Calculations on the (100) surface plane of orthorhombic Cr5Co intermetallic (space group Cmmm, orthorhombic) (4.0 Å thick) with MACE-MPA-0 (machine-learned potential) yield a surface energy γ of 2.44 J m-2. Calculations on a neutral Ge-on-Si antisite (Ge_Si) (site 1 of 4) in trigonal Sn5Ge3Si4 (space group P3m1, trigonal) (cell size N_atoms = 36) with HSE06 yield a calculated energy gap between occupied and unoccupied states of 0.067 eV. With r²SCAN, we obtain for a freestanding sheet of ordered W0.4Mo0.6Se2 an IP of 5.47 eV. With rMS-RPBEl, we obtain for 1T-VSe2 a D(E) averaged from about 0.4 eV below to about 0.4 eV above EF of 0.574 states/eV per atom, a spin polarisation in the vicinity of the Fermi level of 74.07 % and a maximum site-projected spin moment of 1.350 μ_B. Experiment gives undoped BN (3-layer polytype, R3m) an optical gap of 5.95 eV (8 K, micro-photoluminescence). Calculations on a substitutional O impurity at the N site (O_N) in r-BN (space group R3m, rhombohedral) (site fraction 1/32) with r²SCAN+rVV10 (remark: doubtful: the moment doesn't fit the electron count, so bands are partly filled on this k-mesh) yield a calculated max. energy gap near EF of 4.269 eV and a calculated energy gap between occupied and unoccupied states of 0.000 eV. Calculations on a substitutional Bi impurity at the Nb site (Bi_Nb) in orthorhombic NbPt2 intermetallic (space group Immm, orthorhombic) (site fraction 1/9) with HSE06 yield a D(E) averaged from about 0.4 eV below to about 0.4 eV above EF of 0.444 states/eV per atom. Calculations on hexagonal Cd3Y3PtCu2 intermetallic (space group P-62m, hexagonal) with PBEsol yield a D(E) averaged from about 0.4 eV below to about 0.4 eV above EF of 0.785 states/eV per atom. Calculations on the (100) surface plane of tetragonal LaYBC2 (space group I4mm, tetragonal) (9.4 Å thick) with BEEF-vdW (remark: doubtful: the cell's symmetry or starting geometry may have kept it from a lower structure) yield a work function φ of 3.84 eV.